DFT results

According to r2SCAN+U, with HSE06's ε∞, O₆TiV₂ (No. 31) has a static dielectric constant of 48.7.
According to HSE06 hybrid DFT, Br₂C₃Li₆ (No. 139) has a magnetic moment of 0.00 μB per atom.
According to r2SCAN+rVV10, half-Heusler ZrNiSn (F-43m) has a shear modulus of 83 GPa and a Young's modulus of 207 GPa. Experimentally, it has a shear modulus of 75.1 GPa (half-Heusler, isotropic polycrystal, printed as c44, RUS) and a Young's modulus of 187.7 GPa (half-Heusler, polycrystal, RUS).
According to HSE06 hybrid DFT, Al₂As₂CaSi₂ (No. 166) has a calculated band gap of 0.74 eV.
According to r2SCAN meta-GGA, xenotime yttrium phosphate (No. 141) has a shear modulus of 65 GPa and a Young's modulus of 171 GPa.
At the r2SCAN meta-GGA level, beryllium silicate (Be₂SiO₄) (No. 62) shows a lattice thermal conductivity in its best direction at 300 K by the Boltzmann equation in r2SCAN of 82.82 W/(m K).
At the r2SCAN meta-GGA level, K₂NiP₂ (No. 63) shows a magnetic moment of 0.00 μB per atom.
At the r2SCAN+U, with HSE06's ε∞ level, monoclinic iron(III) niobate (No. 13) shows a highest vibration at Γ, with the longitudinal shift of 847 cm⁻¹ and a static birefringence of 1.24.
According to r2SCAN meta-GGA, platinum(II) iodide (PtI₂) (No. 148) has a density of 7.09 g/cm³, an energy above competing phases of 44 meV/atom and a cohesive energy of 2.90 eV/atom. Experimentally, PtI2 (P21/c) has a density of 7.65 g/cm³. Experimentally, PtI2 (phase not stated) has a cohesive energy of 2.87 eV per atom (heats of formation).
According to r2SCAN meta-GGA, Tb2NiZnGe2H4 (P-6m2) has a volume of 12.2 Å³ per atom.
At the r2SCAN meta-GGA level, Sn2GeTe3 (Pnma) shows a shear modulus of 12 GPa and a Young's modulus of 30 GPa.
According to r2SCAN+rVV10, Ge₂Li₂S₅ (No. 25) has a bulk modulus of 36 GPa.
At the r2SCAN's bands fitted to HSE06's (with spin-orbit coupling) level, MgTe₉ (No. 5) (temperature: 600, bands: hse06, carriers: holes, doping: 19) shows a band gap of the bands used, in HSE06 with spin-orbit coupling of 0.83 eV.
At the r2SCAN+rVV10 level, S₂SeSn₃ (No. 62) shows a calculated least direct gap of 1.08 eV.
At the Meep, on r2SCAN+rVV10 level, Si₁₀Ta₂W₃ (No. 139) shows a wire-grid extinction ratio at 365 nm of 63.5 dB and a wire-grid transmittance at 365 nm of 57 %.
According to r2SCAN+U, CrNbO4 (Pbcn) has a calculated least direct gap of 2.30 eV and a calculated band gap with spin-orbit coupling of 2.18 eV. When CrNbO4 (alloy, P42/mnm) is measured, the band gap is 2.39 eV (UV-vis diffuse reflectance).
At the HSE06 with spin-orbit coupling where it matters level, AlB₆O₁₈Sr₆Y (No. 148) (carriers: electrons) shows an electron effective mass of 0.52 electron masses.
According to r2SCAN meta-GGA, the (100) facet of BeMgTe₂ (No. 33) has a surface energy of 0.34 J/m².
According to r2SCAN meta-GGA, Si₃Tc₅ (No. 55) (remark: the magnetic order is undecided) has a largest atomic moment of 0.38 μB, a magnetisation of 0.00 T, a size of the spin polarisation at Fermi level of 0.00 % and a lead of parallel spins over the best other order of -2 meV per magnetic atom.
At the r2SCAN meta-GGA level, Ca₃CdO₄ (No. 166) shows a shear modulus of 69 GPa and a Young's modulus of 175 GPa.
At the r2SCAN meta-GGA level, antiperovskite Ca3BiN (Pm-3m) shows a lattice thermal conductivity along a at 300 K by the Boltzmann equation in r2SCAN of 5.12 W/(m K), a lattice thermal conductivity along b at 300 K by the Boltzmann equation in r2SCAN of 5.12 W/(m K), a lattice thermal conductivity along c at 300 K by the Boltzmann equation in r2SCAN of 5.12 W/(m K), a free path beyond which half of the heat is carried at 300 K by the Boltzmann equation in r2SCAN of 9.2 nm, a mean lattice thermal conductivity with one isotope of each element at 300 K by the Boltzmann equation in r2SCAN of 5.18 W/(m K) and a share of the heat-carrying phonons' scattering that is by four-phonon collisions at 300 K by the Boltzmann equation in r2SCAN of 7.8 %.
At the r2SCAN meta-GGA level, the (101) surface of NiPtS2 (Pmmm) (no spin) shows a surface energy of 0.75 J/m².
At the r2SCAN meta-GGA level, WReB4 (Pmm2) shows a shear modulus of 247 GPa and a Young's modulus of 593 GPa.
According to r2SCAN meta-GGA, 3R-molybdenum ditelluride (carriers: holes, per-atom: 0.05) has a superconducting temperature with 0.05 holes per atom in r2SCAN of 3.8 K, a superconducting temperature by anisotropic theory with 0.05 holes per atom in r2SCAN of 4.8 K, an electron-phonon coupling λ with 0.05 holes per atom in r2SCAN of 0.92 and a logarithmic mean energy of the phonons that couple with 0.05 holes per atom in r2SCAN of 5.9 meV. When MoTe2 (Td, Pmn21) is measured, the superconducting temperature is 0.12 K (bulk).
According to r2SCAN meta-GGA, calcium fluoroberyllate (CaBeF₄) (No. 88) has an electronic permittivity by r2SCAN of 2.14.
According to r2SCAN+rVV10, Br₅CsSn₂ (No. 140) has a density of 4.74 g/cm³ and a cohesive energy of 3.07 eV/atom.
At the r2SCAN meta-GGA level, TbYSe2 (R-3m) shows a formation energy of -2.03 eV per atom.
According to Boltzmann equation in r2SCAN+U, with Sr's mass set to 137.3, Mn₄O₁₅Sr₇ (No. 14) (temperature: 300, mass of: Sr, mass: 137.3) (remark: without scattering by spins) has a mean lattice thermal conductivity at 300 K by the Boltzmann equation in r2SCAN+U, with one element's mass changed of 1.42 W/(m K), a lattice thermal conductivity in its best direction at 300 K by the Boltzmann equation in r2SCAN+U, with one element's mass changed of 1.54 W/(m K), a lattice thermal conductivity in its worst direction at 300 K by the Boltzmann equation in r2SCAN+U, with one element's mass changed of 1.27 W/(m K), a ratio of the best direction's lattice thermal conductivity to the worst's at 300 K by the Boltzmann equation in r2SCAN+U, with one element's mass changed of 1.21, a mean lattice thermal conductivity with one isotope of each element at 300 K by the Boltzmann equation in r2SCAN+U, with one element's mass changed of 1.43 W/(m K) and a lattice thermal conductivity along a at 300 K by the Boltzmann equation in r2SCAN+U, with one element's mass changed of 1.27 W/(m K).
At the vdW-DF3-opt2 level, Ba₂GeLi₂S₂Sb (No. 115) shows a formation energy of -1.28 eV per atom.
According to r2SCAN meta-GGA, Ba₂C₁₂HF (No. 187) (spin-orbit: if heavy) has a resistivity at 300 K of a square wire 8 nm wide in r2SCAN, with any correction for spin-orbit coupling of 13.7 μΩ cm.
According to r2SCAN meta-GGA, Ca₂MoO₁₈Sr₄V₅ (No. 123) (remark: the magnetic order is undecided) has a largest atomic moment of 0.87 μB, a magnetisation of 0.08 T and a size of the spin polarisation at Fermi level of 38 %.
At the r2SCAN, for one domain at 0 K level, HoLiMgN₄W (No. 82) shows a size of the longitudinal piezoelectric coefficient d along c of 0.0 pC/N.